Relaxed structures from a DFT study of Rh on La's site in LaAlO3 (R-3c)

They can include metastable forms and reference structures, such as a clean host or a free molecule. Learned potentials proposed many of the starting structures, and made any amorphous part.

A periodic cell (Al40La39O120Rh, charge -1, atomic moments summing to 1 μB), relaxed in r2SCAN:
200
Lattice="-2.6844 -4.6495 13.1107 8.0532 7.7492 8.7405 -13.4219 1.5498 4.3702" pbc="T T T"
O -2.897 -0.038 3.306
O 1.177 2.19 3.382
Rh 0.417 0.235 3.963
Al -2.665 1.537 4.324
Al -8.07 1.549 4.377
O -1.191 0.778 5.272
O 2.83 3.169 5.344
O -6.629 0.764 5.363
O -2.54 3.112 5.437
La -5.361 3.089 5.452
La -0.02 3.097 5.451
O -3.907 0.83 5.619
O -9.332 0.882 5.653
Al -5.351 -0.015 6.545
Al 2.679 4.645 6.55
Al -0.005 -0.006 6.609
Al -2.69 4.642 6.557
O -1.437 -0.875 7.442
O -6.78 -0.858 7.5
O -9.511 3.759 7.461
O -4.113 3.798 7.507
O 1.265 3.755 7.482
La -8.023 1.535 7.64
O -9.462 -0.751 7.744
O -10.991 1.474 7.734
O -5.511 1.511 7.689
O -0.2 1.486 7.725
La -2.712 1.556 7.662
O 3.945 3.842 7.71
O 2.522 6.134 7.722
La 5.378 6.207 7.673
O -4.111 -0.77 7.753
O -6.811 3.869 7.76
O -1.421 3.876 7.751
Al -2.689 -1.556 8.72
Al -5.375 3.097 8.745
Al -0.004 3.09 8.745
Al -10.695 3.114 8.757
Al 8.034 7.737 8.777
O -1.262 -2.327 9.722
O -13.27 0.109 9.663
O -9.286 2.33 9.706
O -3.942 2.32 9.724
O 1.406 2.303 9.742
O -1.282 6.952 9.742
O 4.058 6.952 9.749
La -10.736 -0.028 9.82
O -7.906 0.033 9.777
La -5.373 -0.014 9.829
O -2.518 0.043 9.758
La -2.69 4.643 9.834
La -8.044 4.66 9.837
O -5.229 4.681 9.78
O 0.166 4.688 9.763
La 2.704 4.656 9.84
O 6.703 7 9.85
La -0.007 -0.018 9.857
O -3.961 -2.233 9.971
O -6.619 2.385 9.991
O -1.271 2.415 10.003
O -3.966 7.044 9.955
O 1.385 7.071 9.977
O -11.918 2.445 10.126
Al -8.052 1.54 10.922
Al -2.692 1.544 10.929
Al -5.37 6.194 10.927
Al -0.007 6.189 10.927
Al 5.402 6.212 10.922
O -4.123 0.69 11.842
O -9.498 0.701 11.855
O 1.256 0.686 11.875
O -6.786 5.335 11.872
O -1.408 5.303 11.858
O 3.952 5.334 11.877
La -8.042 -1.564 12.03
La -2.703 -1.563 12.016
La -5.373 3.108 12.04
La -0.002 3.097 12.026
O -5.508 7.707 12.038
La -2.704 7.742 12.015
La 2.682 7.741 12.01
O -10.876 -1.609 12.095
O -5.516 -1.607 12.084
O -0.16 -1.595 12.072
O -12.199 0.718 12.123
O -6.809 0.748 12.119
O -1.436 0.76 12.13
O -8.186 3.047 12.075
O -2.852 3.046 12.085
La -10.704 3.112 12.081
O 2.53 3.051 12.071
O -4.094 5.428 12.104
O 1.27 5.426 12.106
O -0.176 7.694 12.095
Al -10.744 -0.016 13.114
Al -5.373 -0.01 13.11
Al -0.005 -0.023 13.123
Al -8.052 4.644 13.112
Al -2.693 4.645 13.114
Al 2.688 4.646 13.111
O -3.931 8.479 14.043
O -7.904 -3.062 14.137
O -2.595 -3.014 14.057
O -9.309 -0.774 14.101
O -3.925 -0.719 14.094
O -10.607 1.575 14.146
O -5.238 1.602 14.123
O -6.648 3.884 14.129
O -1.275 3.856 14.113
O 4.095 3.856 14.11
O -7.964 6.222 14.126
O -2.493 6.238 14.124
La 5.412 6.212 14.107
La -5.314 -3.166 14.229
La -8.051 1.529 14.211
La -2.695 1.533 14.208
La 2.685 1.537 14.198
O 0.143 1.577 14.15
La -0.009 6.198 14.199
O 2.842 6.229 14.15
La -5.397 6.273 14.23
O -9.341 3.932 14.336
O 1.406 3.954 14.34
O -11.999 -0.714 14.369
O -6.629 -0.698 14.369
O -1.246 -0.735 14.391
O -3.962 3.964 14.356
Al -13.428 -1.559 15.306
Al -8.054 -1.563 15.295
Al -2.723 -1.598 15.294
Al -10.747 3.086 15.305
Al -5.374 3.096 15.294
Al -0.002 3.099 15.293
Al -2.733 7.732 15.296
O -14.844 -2.409 16.232
O -9.498 -2.417 16.222
O -4.222 -2.263 16.204
O -6.794 2.222 16.231
O -4.039 6.735 16.209
O -1.402 2.231 16.25
O -8.22 -0.051 16.449
La -10.747 -0.02 16.405
La -5.36 -0.017 16.39
La 0 0.031 16.385
La -8.051 4.646 16.378
La -2.694 4.645 16.383
O -0.149 4.61 16.442
La 2.697 4.652 16.379
O -6.823 6.855 16.428
O -12.175 -2.33 16.501
O -6.837 -2.337 16.514
O -2.778 -0.066 16.463
O -9.483 2.312 16.486
O -4.094 2.286 16.456
O 1.268 2.322 16.469
O -5.514 4.551 16.494
O 5.203 4.593 16.456
Al -5.366 6.213 17.433
Al -8.055 1.541 17.48
Al -2.683 1.541 17.48
Al 2.679 1.546 17.479
Al -0.003 6.196 17.478
O -10.562 -1.512 18.514
O -11.991 0.771 18.47
O -6.639 0.758 18.477
O -1.276 0.791 18.503
O -7.887 3.142 18.507
O -2.564 3.147 18.504
O 2.83 3.145 18.489
O 1.41 5.416 18.481
O -3.972 5.454 18.522
La -13.516 -1.605 18.589
La -5.366 3.096 18.563
La -0.005 3.095 18.568
O -3.956 0.842 18.715
O -9.32 0.863 18.738
O 1.401 0.874 18.72
O -6.634 5.549 18.731
O -1.278 5.507 18.717
Al -10.752 -0.015 19.661
Al -2.688 4.647 19.667
Al 2.681 4.642 19.66
Al -8.052 4.656 19.66
O -9.462 3.762 20.602
O -4.093 3.778 20.62
O 1.265 3.769 20.599
O -10.91 1.491 20.822
O -5.52 1.504 20.806
La -2.684 1.539 20.764
La -8.052 1.552 20.762
O -6.777 3.879 20.838
O -1.413 3.859 20.833
O 3.953 3.862 20.802
La -5.373 6.162 20.774
Al -5.374 3.086 21.846
Al -0.004 3.093 21.851
O -9.335 2.304 22.844
La -2.69 4.635 22.942
O -5.225 4.681 22.884
La -8.066 4.642 22.958

A periodic cell (Al16La15O48Rh, charge +1, atomic moments summing to 1 μB), relaxed in r2SCAN with forces of up to 0.16 eV/Å left:
80
Lattice="-5.3688 3.0997 8.7405 -5.3688 -3.0997 -8.7405 0 -6.1993 8.7405" pbc="T T T"
Rh -4.826 -2.387 -5.634
O -4.293 -2.325 -3.658
O -5.425 -4.759 -3.18
O -6.936 -2.447 -3.101
Al -5.423 -3.137 -2.25
O -3.875 -3.753 -1.285
La -5.388 -6.178 -1.155
O -5.315 -1.529 -1.201
La -8.071 -1.605 -1.121
La -2.676 -1.555 -1.045
O -6.562 -3.932 -0.924
Al -2.693 -4.647 -0.025
Al -0.016 -0.032 0.023
O -6.857 -0.73 0.945
O -4.206 -5.315 0.956
O -1.52 -0.716 0.954
O -8.11 -3.096 1.085
La -5.38 -3.051 1.075
O -2.705 -3.102 1.054
O -5.279 -7.806 1.189
O -6.899 -5.574 1.208
O -4.173 -0.87 1.157
O -9.575 -0.809 1.275
Al -5.409 -6.109 2.115
Al -8.1 -1.565 2.182
Al -2.663 -1.545 2.191
O -3.888 -6.899 3.151
O -1.306 -2.385 3.178
O -6.62 -2.199 3.177
O -8.18 0.066 3.201
O -5.455 -4.692 3.283
La -8.108 -4.617 3.274
La -2.638 -4.573 3.266
O -3.952 -2.456 3.319
O -2.839 -0.056 3.3
La -5.316 -0.021 3.271
O -6.406 -7.304 3.357
O -9.258 -2.449 3.394
Al -0.013 -3.074 4.349
Al -5.39 -3.102 4.357
Al -2.662 1.47 4.365
Al -7.95 1.56 4.409
O -7.962 -6.198 5.383
O -1.464 -3.889 5.35
O -6.84 -3.77 5.37
La -8.106 -1.586 5.441
La -2.659 -1.572 5.411
O -5.336 -1.547 5.433
O -4.207 0.913 5.362
O -2.72 -6.268 5.501
La -5.383 -6.171 5.488
O -9.512 -3.987 5.548
O -4.154 -3.981 5.53
O -6.9 0.627 5.572
Al -8.044 -4.654 6.532
Al -2.687 -4.663 6.558
Al -5.375 -0.02 6.552
O -6.584 -5.331 7.544
O -3.88 -0.713 7.499
O -1.194 -5.329 7.589
O -8.089 -3.108 7.647
La -5.33 -3.066 7.617
O -2.676 -3.092 7.612
O -9.26 -5.545 7.729
O -5.37 1.521 7.685
O -3.899 -5.476 7.756
O -6.562 -0.886 7.758
Al -5.363 -6.203 8.713
Al -2.706 -1.561 8.727
La -7.974 -4.657 9.721
O -4.193 -2.246 9.695
O -5.382 -4.666 9.842
La -2.696 -4.71 9.835
La -5.4 0.022 9.869
O -6.877 -2.416 9.957
Al -5.357 -3.109 10.916
O -3.808 -3.794 11.875
O -5.35 -1.577 12.015
O -6.542 -3.97 12.155
La -5.342 -3.074 14.218

A periodic cell (Al40La39O120Rh, charge +1, atomic moments summing to 1 μB), relaxed in r2SCAN:
200
Lattice="-2.6844 -4.6495 13.1107 8.0532 7.7492 8.7405 -13.4219 1.5498 4.3702" pbc="T T T"
Rh 0.522 0.711 3.14
O 1.458 2.392 3.186
O -2.888 -0.027 3.28
O -1.057 1.994 3.352
Al -8.04 1.54 4.356
Al -2.662 1.474 4.377
O 1.081 0.811 5.129
O -9.536 0.904 5.396
O -4.177 0.937 5.406
O -2.517 3.099 5.4
O -6.844 0.632 5.512
O 2.73 3.045 5.47
O -7.956 3.088 5.461
La -5.361 3.096 5.451
La -0.023 3.129 5.51
O -1.562 0.613 5.615
Al -5.358 -0.016 6.54
Al -0.05 -0.04 6.497
Al 2.68 4.643 6.549
O -3.912 -0.654 7.596
O -9.295 -0.596 7.602
La -7.984 1.526 7.633
La -2.684 1.521 7.635
O -10.928 1.597 7.595
O -0.031 1.571 7.551
O -6.59 3.995 7.585
O -1.23 3.994 7.595
O 4.128 3.98 7.583
O -6.605 -0.913 7.679
O -5.49 1.534 7.652
O -9.271 3.745 7.709
O -3.909 3.72 7.662
O 1.45 3.784 7.702
La 5.364 6.179 7.661
O -1.202 -0.883 7.762
Al -2.682 -1.562 8.723
Al -5.365 3.092 8.731
Al 0.01 3.096 8.729
Al -10.635 3.102 8.77
O -1.443 2.402 9.745
O 6.539 7.051 9.698
O -4.136 -2.223 9.773
La -10.807 -0.046 9.816
O -7.919 -0.005 9.827
La -5.372 -0.014 9.829
La 0.002 0.002 9.813
O -6.847 2.459 9.769
O -5.26 4.644 9.813
La -2.683 4.634 9.819
O 0.093 4.626 9.845
La -8.014 4.666 9.843
La 2.698 4.659 9.843
O 1.229 7.078 9.771
O -1.469 -2.482 9.892
O -13.36 -0.105 9.939
O -2.595 -0.03 9.861
O -9.561 2.142 9.882
O -4.145 2.191 9.884
O 1.237 2.186 9.858
O -1.451 6.832 9.864
O 3.904 6.833 9.864
Al -5.364 -3.103 10.929
Al -8.058 1.534 10.919
Al -2.682 1.543 10.919
Al -5.354 6.192 10.931
Al -0.003 6.191 10.917
Al 5.4 6.205 10.936
La -2.679 -1.53 11.945
O -11.927 0.96 11.89
O -3.914 5.524 11.949
O -3.879 -3.712 12.003
La -8.043 -1.553 12.006
O -10.859 -1.546 11.999
O -5.476 -1.541 11.993
O -0.104 -1.549 12.002
O -6.585 0.915 11.962
O -1.225 0.902 11.967
O -8.172 3.097 11.998
La -5.365 3.103 12.016
O -2.773 3.095 12.001
La 0.005 3.108 12.007
O 2.556 3.089 12.013
O -6.607 5.299 12.046
O 4.11 5.275 12.036
O 1.432 5.54 11.978
O -5.429 7.743 12.034
La -2.673 7.72 11.977
La 2.687 7.724 12.015
O -0.116 7.758 11.996
O -9.258 0.632 12.077
O -3.9 0.643 12.091
O 1.456 0.643 12.06
La -10.717 3.117 12.08
O -1.243 5.314 12.062
Al -10.735 -0.002 13.083
Al -5.374 -0.015 13.106
Al 0.003 0.002 13.096
Al -8.048 4.643 13.103
Al 2.685 4.644 13.107
Al -2.696 4.659 13.098
Al -5.386 9.269 13.138
O -1.468 -0.661 14.143
O -12.21 -0.636 14.113
O -6.841 -0.644 14.129
O -9.507 3.983 14.148
O -4.125 3.979 14.147
La 5.416 6.179 14.13
La -5.381 -3.176 14.216
O -7.942 -3.112 14.206
O -10.633 1.541 14.19
La -8.049 1.543 14.188
O -5.251 1.528 14.212
O 0.111 1.544 14.205
La 2.696 1.549 14.187
La -2.688 1.594 14.176
O -6.814 3.736 14.227
O 3.917 3.731 14.234
O -1.448 3.763 14.232
O 1.238 3.997 14.167
O -7.964 6.179 14.188
O -2.612 6.225 14.181
La -0.012 6.193 14.195
O 2.805 6.194 14.192
O -2.553 -3.176 14.332
O -4.171 -0.968 14.266
O -9.521 -0.918 14.253
La -5.405 6.229 14.27
O -4.192 8.438 14.345
Al -2.715 -1.469 15.237
Al -13.417 -1.554 15.277
Al -8.033 -1.562 15.282
Al -10.738 3.094 15.298
Al -5.367 3.097 15.284
Al -0.003 3.114 15.287
Al -2.717 7.735 15.3
O -11.945 -2.177 16.325
O -6.503 -2.188 16.303
O -9.293 2.435 16.339
O -3.919 2.424 16.34
O -6.653 7.007 16.34
O -9.246 -2.456 16.449
O -2.814 -0.052 16.403
La -10.708 0.011 16.359
O -8.14 -0.01 16.377
La -5.41 0.042 16.395
La 0.057 0.082 16.376
O -6.61 2.207 16.428
O -1.243 2.178 16.406
O 1.429 2.434 16.359
O -5.461 4.633 16.373
La -2.702 4.634 16.394
La -8.036 4.659 16.38
O -0.136 4.656 16.378
La 2.7 4.653 16.375
O 5.274 4.651 16.368
O -14.633 -2.447 16.488
O -3.881 6.79 16.451
Al -8.058 1.547 17.477
Al -2.685 1.54 17.478
Al 2.699 1.552 17.486
Al -5.376 6.225 17.463
Al -0.006 6.2 17.476
La -13.338 -1.556 18.475
O -9.507 0.881 18.51
O -4.12 0.903 18.539
O 1.234 0.855 18.499
O -6.815 5.48 18.514
O -1.451 5.553 18.522
O -12.196 0.65 18.626
O -6.809 0.637 18.6
O -1.439 0.637 18.593
O -7.958 3.07 18.589
La -5.378 3.118 18.567
O -2.548 3.09 18.567
La 0.003 3.106 18.577
O 2.8 3.081 18.599
O -4.129 5.267 18.605
O 1.234 5.28 18.604
Al -10.725 -0.005 19.66
Al -5.363 -0.004 19.653
Al -8.056 4.64 19.66
Al -2.684 4.643 19.658
O -10.834 1.552 20.747
O -0.097 1.562 20.724
O -6.611 3.984 20.726
O -1.233 4.004 20.715
La -5.382 6.183 20.741
O -5.49 1.534 20.756
La -8.042 1.553 20.75
La -2.676 1.553 20.756
O -3.918 3.739 20.799
O -9.295 3.762 20.808
O 1.462 3.753 20.808
Al -5.368 3.087 21.845
Al 0.001 3.093 21.845
O -6.813 2.439 22.899
La -8.053 4.635 22.943
La -2.677 4.645 22.928
O -9.488 2.202 22.99
O -5.253 4.631 22.962

A periodic cell (Al40La39O120Rh, charge +1, atomic moments summing to 0.9 μB), relaxed in r2SCAN:
200
Lattice="-2.6844 -4.6495 13.1107 8.0532 7.7492 8.7405 -13.4219 1.5498 4.3702" pbc="T T T"
Rh -0.857 0.089 3.149
O -2.784 0.059 3.194
O -1.284 2.131 3.219
O 1.424 2.543 3.377
Al -13.371 1.547 4.399
Al -8.037 1.555 4.377
Al -2.717 1.63 4.415
O -1.214 0.534 5.13
O -6.67 0.638 5.368
O -9.362 0.836 5.498
O -3.956 0.824 5.508
O -2.418 3.047 5.518
O -7.851 3.065 5.511
La -5.38 3.113 5.49
La 0.09 3.059 5.452
O 2.91 3.076 5.518
O 1.433 0.87 5.593
Al 0.072 -0.029 6.507
Al -10.739 0.016 6.575
Al -5.343 -0.007 6.562
Al -2.652 4.648 6.562
Al 2.706 4.645 6.556
O -1.351 -0.809 7.54
O -0.223 1.584 7.53
O -6.667 -0.87 7.606
O -10.808 1.58 7.602
O -5.509 1.577 7.598
O -9.339 3.795 7.622
O -3.973 3.773 7.608
O 1.394 3.772 7.617
La 5.369 6.188 7.579
O -9.325 -0.64 7.712
O -4.005 -0.642 7.742
La -8.054 1.543 7.656
La -2.686 1.557 7.716
O -6.656 4.019 7.719
O -1.297 4.046 7.739
O 4.088 4.045 7.743
Al -8.033 -1.553 8.739
Al -2.668 -1.545 8.734
Al -10.74 3.073 8.731
Al -5.345 3.1 8.743
Al 0.01 3.093 8.722
O -1.324 -2.446 9.727
O -9.356 2.191 9.749
O 1.33 2.158 9.734
La -10.734 0.042 9.765
La -5.357 -0.003 9.838
La 0.031 -0.006 9.827
O -4.023 2.175 9.76
La -8.035 4.623 9.83
La 2.676 4.617 9.812
La -2.658 4.656 9.841
O -1.354 6.82 9.771
O 4.035 6.804 9.754
O -4.013 -2.245 9.886
O -7.841 -0.034 9.88
O -2.486 -0.029 9.874
O -6.693 2.409 9.874
O -1.347 2.404 9.858
O -5.156 4.628 9.869
O 0.208 4.607 9.878
O 1.34 7.06 9.861
O -13.156 -0.114 9.989
O 6.749 7.111 9.979
Al -5.347 -3.1 10.922
Al -8.027 1.552 10.925
Al -2.664 1.553 10.937
Al 5.337 6.124 10.871
Al -5.351 6.204 10.936
Al 0.021 6.187 10.919
O -0.146 -1.498 11.946
La -13.383 -1.54 12.017
O -10.893 -1.515 11.967
La -8.07 -1.535 11.992
O -5.54 -1.521 11.977
La -2.65 -1.53 11.992
O -9.359 0.697 11.979
O -3.982 0.68 11.989
O 1.387 0.697 11.99
La -10.699 3.086 12.01
O -8.207 3.133 11.978
La -5.356 3.111 12.021
O -2.843 3.132 11.976
La 0.015 3.089 12.024
O 2.528 3.138 11.959
O -6.651 5.323 11.99
O -1.273 5.326 11.996
O 4.134 5.334 12.018
O -5.571 7.79 12.011
La -2.64 7.755 12.024
O -0.113 7.775 11.974
La 2.603 7.753 12.009
O -3.995 -3.724 12.143
O -6.669 0.924 12.105
O -1.306 0.923 12.104
O -3.966 5.59 12.088
O 1.421 5.58 12.074
O -12.065 0.934 12.156
Al -10.717 0 13.108
Al -5.348 0.005 13.11
Al 0.02 -0.017 13.111
Al -8.012 4.648 13.117
Al -2.656 4.647 13.113
Al 2.704 4.642 13.112
O -3.96 8.346 14.046
La -5.386 -3.033 14.112
O -4.028 -0.96 14.128
O -9.384 -0.929 14.112
O -6.724 3.692 14.126
O -1.354 3.705 14.134
O 3.999 3.712 14.143
La -10.725 -3.091 14.187
O -6.704 -0.698 14.245
O -1.363 -0.734 14.213
La -8.039 1.542 14.192
La -2.658 1.541 14.209
La 2.696 1.538 14.211
O -9.394 3.975 14.244
O -4.041 3.972 14.23
O 1.322 3.96 14.22
La -5.273 6.227 14.222
O -2.47 6.155 14.246
La 0.005 6.2 14.224
O 2.887 6.165 14.242
O -7.852 -3.145 14.264
O -12.059 -0.71 14.25
O -10.527 1.512 14.261
O -5.159 1.508 14.262
O 0.189 1.499 14.252
O -7.781 6.162 14.275
La 5.373 6.159 14.258
O -2.505 -3.205 14.354
Al -2.641 -1.574 15.311
Al -13.398 -1.541 15.308
Al -8.038 -1.545 15.299
Al -10.72 3.094 15.291
Al -5.353 3.124 15.29
Al 0.015 3.087 15.294
O -8.213 0.035 16.341
O -5.583 4.748 16.316
O 5.206 4.684 16.34
O -14.754 -2.354 16.369
O -9.357 -2.406 16.352
La -10.739 -0.003 16.393
O -2.902 0.001 16.35
La 0.035 -0.011 16.397
La -5.379 0.067 16.384
O -6.663 2.245 16.368
O -1.3 2.204 16.356
La -8.051 4.583 16.401
La 2.686 4.647 16.387
La -2.655 4.653 16.392
O -0.151 4.66 16.351
O -3.911 6.807 16.369
O -12.051 -2.191 16.482
O -6.667 -2.17 16.488
O -9.353 2.474 16.472
O -3.995 2.493 16.47
O 1.398 2.472 16.456
O -6.565 7.377 16.485
Al -8.04 1.54 17.49
Al -2.671 1.541 17.487
Al 2.713 1.551 17.477
Al -5.3 6.25 17.492
O -12.086 0.617 18.498
O -6.715 0.6 18.495
O -1.356 0.605 18.498
O -4.053 5.218 18.501
O 1.345 5.274 18.494
O -6.763 5.557 18.537
O -9.398 0.854 18.609
O -4.047 0.884 18.609
O 1.336 0.881 18.61
O -7.852 3.066 18.618
La -5.344 3.107 18.588
O -2.472 3.057 18.627
La 0.013 3.102 18.568
O 2.896 3.073 18.621
O -1.349 5.512 18.601
La -13.414 -1.605 18.654
Al -10.723 -0.002 19.67
Al -8.036 4.647 19.662
Al -2.665 4.652 19.663
O -10.884 1.583 20.718
O -5.544 1.586 20.724
O -0.167 1.577 20.714
O -9.33 3.779 20.742
O -3.968 3.781 20.749
O 1.388 3.78 20.728
La -8.039 1.551 20.774
La -2.673 1.551 20.751
O -6.646 4.048 20.808
O -1.291 4.033 20.835
Al 0.016 3.094 21.845
Al -5.352 3.106 21.857
O -9.412 2.175 22.889
La -8.019 4.66 22.943
O -6.74 2.444 22.978
O -5.188 4.618 23.008

A periodic cell (Al16La15O48Rh, charge +3, atomic moments summing to 1 μB), relaxed in r2SCAN with forces of up to 0.27 eV/Å left:
80
Lattice="-5.3688 3.0997 8.7405 -5.3688 -3.0997 -8.7405 0 -6.1993 8.7405" pbc="T T T"
Rh -6.227 -3.083 -5.372
O -4.34 -3.018 -5.024
O -4.083 -2.396 -3.652
O -6.692 -2.57 -3.453
O -5.136 -4.801 -3.099
Al -5.378 -3.203 -2.196
O -5.477 -1.527 -1.271
La -5.358 -6.237 -1.074
O -6.665 -3.966 -1.12
O -3.912 -3.632 -1.092
La -8.041 -1.542 -1.082
La -2.62 -1.518 -1.046
Al -8.027 -4.666 0.003
O -5.058 -7.65 0.992
La -5.332 -3.136 1.045
O -9.268 -0.886 1
O -3.98 -0.904 0.97
O -6.725 -5.593 1.064
O -4.033 -5.203 1.102
O -7.808 -3.162 1.082
O -2.395 -3.064 1.11
O -6.697 -0.661 1.211
O -1.217 -0.571 1.332
Al -8.033 -1.707 2.085
Al -2.693 -1.576 2.143
Al -5.284 -6.222 2.153
O -6.57 -7.27 3.239
La -2.669 -4.601 3.24
O -9.291 -2.509 3.207
O -3.991 -2.421 3.192
O -2.824 0.026 3.237
O -3.861 -6.698 3.312
La -8.056 -4.648 3.261
O -5.576 -4.642 3.253
La -5.321 -0.003 3.276
O -6.73 -2.071 3.375
O -1.255 -2.017 3.428
Al -2.612 -7.555 4.383
Al -10.677 -3.073 4.393
Al -5.36 -3.086 4.367
O -6.835 0.58 5.295
La -5.349 -6.131 5.443
O -9.369 -4.056 5.373
O -4.009 -3.988 5.371
O -7.796 -6.236 5.471
O -6.686 -3.788 5.52
O -1.347 -3.828 5.487
La -8.056 -1.641 5.516
O -5.159 -1.551 5.461
La -2.696 -1.64 5.544
O -4.06 0.907 5.516
O -2.529 -6.257 5.579
Al -8.021 -4.665 6.548
Al -2.672 -4.652 6.568
Al -5.358 -0.016 6.558
O -9.356 -5.567 7.548
O -4.009 -5.485 7.592
O -8.213 -3.095 7.631
O -2.816 -3.083 7.621
O -6.658 -0.888 7.581
O -6.685 -5.32 7.722
La -5.356 -3.095 7.665
O -3.97 -0.65 7.701
O -5.559 1.55 7.679
O -1.322 -5.334 7.764
Al -5.337 -6.181 8.725
Al -8.005 -1.526 8.719
Al -10.653 -6.163 8.822
La -8.034 -4.61 9.747
La -2.668 -4.598 9.777
O -6.718 -2.454 9.761
La -5.296 0.017 9.842
O -5.152 -4.663 9.853
O -4.031 -2.219 9.87
Al -5.352 -3.095 10.905
O -6.68 -4.094 11.927
O -5.578 -1.516 11.986
O -3.974 -3.722 12.087
Al -2.744 -4.591 13.16
La -5.326 -3.031 14.259

A periodic cell (Al16La15O48Rh, charge +3, atomic moments summing to 0.9 μB), relaxed in r2SCAN with forces of up to 0.14 eV/Å left:
80
Lattice="-5.3688 3.0997 8.7405 -5.3688 -3.0997 -8.7405 0 -6.1993 8.7405" pbc="T T T"
O -5.368 -2.56 -6.246
Rh -5.377 -3.576 -4.808
O -4.121 -2.549 -3.565
O -6.636 -2.526 -3.546
O -5.381 -4.736 -3.162
Al -5.374 -3.078 -2.118
O -5.354 -1.42 -1.351
La -5.369 -6.174 -1.122
La -8.058 -1.544 -1.101
La -2.678 -1.543 -1.097
O -6.719 -3.728 -1.029
O -4.021 -3.74 -1.035
O -9.357 -0.881 0.888
O -6.681 -0.928 0.949
O -4.033 -0.906 0.94
O -1.351 -0.877 0.918
O -4.076 -5.651 0.971
O -6.659 -5.637 0.971
La -5.371 -3.024 1.094
O -8.084 -3.215 1.274
O -2.669 -3.206 1.283
Al -8.053 -1.472 2.148
Al -2.691 -1.462 2.157
Al -5.376 -6.037 2.277
O -7.886 0.169 3.029
O -2.848 0.179 3.031
O -5.349 -4.453 3.102
O -4.016 -6.783 3.301
O -6.749 -6.738 3.315
La -2.692 -4.651 3.275
La -8.049 -4.643 3.267
O -6.749 -2.213 3.344
O -3.997 -2.189 3.346
La -5.374 0.015 3.258
O -9.482 -1.99 3.372
O -1.249 -1.982 3.372
Al -5.368 -3.076 4.358
O -9.384 -3.972 5.349
O -1.349 -3.992 5.343
La -5.381 -6.167 5.426
O -6.705 -3.981 5.372
O -4.025 -3.963 5.37
O -6.752 0.673 5.371
O -4.001 0.667 5.37
La -7.956 -1.56 5.461
La -2.791 -1.55 5.465
O -8.046 -6.336 5.624
O -2.724 -6.341 5.619
O -5.384 -1.642 5.59
Al -5.375 -0.002 6.528
Al -8.048 -4.638 6.551
Al -2.695 -4.63 6.551
O -5.372 1.645 7.408
O -8.039 -2.973 7.467
O -2.671 -2.971 7.466
La -5.37 -3.103 7.649
O -6.723 -5.318 7.708
O -4.027 -5.293 7.708
O -4.031 -0.666 7.701
O -6.718 -0.646 7.708
O -9.457 -5.231 7.804
O -1.298 -5.25 7.813
Al -5.362 2.959 8.619
Al -5.369 -6.193 8.695
Al -8.045 -1.553 8.723
Al -2.691 -1.553 8.725
O -6.715 -2.416 9.74
O -4.019 -2.437 9.737
La -7.984 -4.649 9.816
La -2.76 -4.641 9.821
La -5.354 0.012 9.785
O -5.377 -4.744 9.961
Al -5.373 -3.061 10.9
O -5.367 -1.35 11.807
O -6.707 -3.683 12.096
O -4.056 -3.698 12.099
Al -8.058 -4.656 13.015
Al -2.682 -4.643 13.021
Al -5.365 -0.077 13.11
La -5.365 -3.133 14.13

A periodic cell (Al16La15O48Rh, charge +4), relaxed in HSE06:
80
Lattice="-5.3688 3.0997 8.7405 -5.3688 -3.0997 -8.7405 0 -6.1993 8.7405" pbc="T T T"
Rh -6.212 -3.098 -5.466
O -4.54 -3.09 -5.46
O -6.624 -2.606 -3.6
O -3.94 -2.23 -3.215
O -5.037 -4.762 -3.119
Al -5.28 -3.168 -2.208
O -6.691 -3.971 -1.2
O -5.585 -1.553 -1.181
La -5.349 -6.193 -1.092
La -8.038 -1.551 -1.086
La -2.674 -1.548 -1.104
O -3.97 -3.693 -0.952
Al -8.031 -4.659 -0.008
O -5.036 -7.631 0.93
O -6.697 -5.56 1.039
La -5.341 -3.161 1.042
O -9.306 -0.865 1.026
O -3.999 -0.919 0.977
O -7.816 -3.14 1.06
O -2.356 -3.047 1.129
O -3.974 -5.226 1.206
O -6.729 -0.618 1.251
O -1.238 -0.489 1.419
Al -5.28 -6.239 2.124
Al -8.013 -1.7 2.078
Al -2.765 -1.603 2.146
O -6.612 -7.374 3.128
O -3.991 -2.485 3.186
O -9.302 -2.431 3.211
O -3.936 -6.867 3.342
O -5.586 -4.726 3.295
La -2.678 -4.66 3.277
La -8.04 -4.639 3.275
La -5.347 0.007 3.279
O -2.861 -0.001 3.275
O -6.727 -2.106 3.367
O -1.223 -1.912 3.421
Al -10.647 -3.06 4.429
Al -5.354 -3.105 4.383
Al -2.646 -7.599 4.473
O -9.348 -4.071 5.347
O -6.737 0.609 5.295
O -7.733 -6.246 5.424
O -4.005 -3.989 5.382
La -5.31 -6.18 5.476
O -2.442 -6.156 5.488
O -6.687 -3.759 5.534
O -1.328 -3.732 5.513
La -8.014 -1.611 5.54
O -5.143 -1.543 5.451
La -2.717 -1.629 5.566
O -4.006 0.921 5.57
Al -8.004 -4.67 6.538
Al -2.662 -4.64 6.558
Al -5.357 -0.01 6.563
O -9.342 -5.604 7.503
O -3.999 -5.54 7.569
O -8.228 -3.101 7.645
La -5.376 -3.099 7.646
O -2.851 -3.1 7.646
O -6.684 -0.888 7.566
O -6.683 -5.314 7.723
O -3.998 -0.66 7.718
O -5.595 1.553 7.73
O -1.321 -5.326 7.753
Al -5.354 -6.189 8.727
Al -10.648 -6.128 8.757
Al -8.003 -1.529 8.753
La -8.013 -4.595 9.748
La -2.716 -4.573 9.723
O -5.142 -4.654 9.837
O -6.687 -2.44 9.755
La -5.305 -0.026 9.809
O -4.003 -2.211 9.914
Al -5.357 -3.096 10.908
O -6.735 -4.103 11.916
O -5.599 -1.475 11.998
O -4.001 -3.718 12.108
Al -2.766 -4.595 13.146
La -5.336 -3.042 14.245
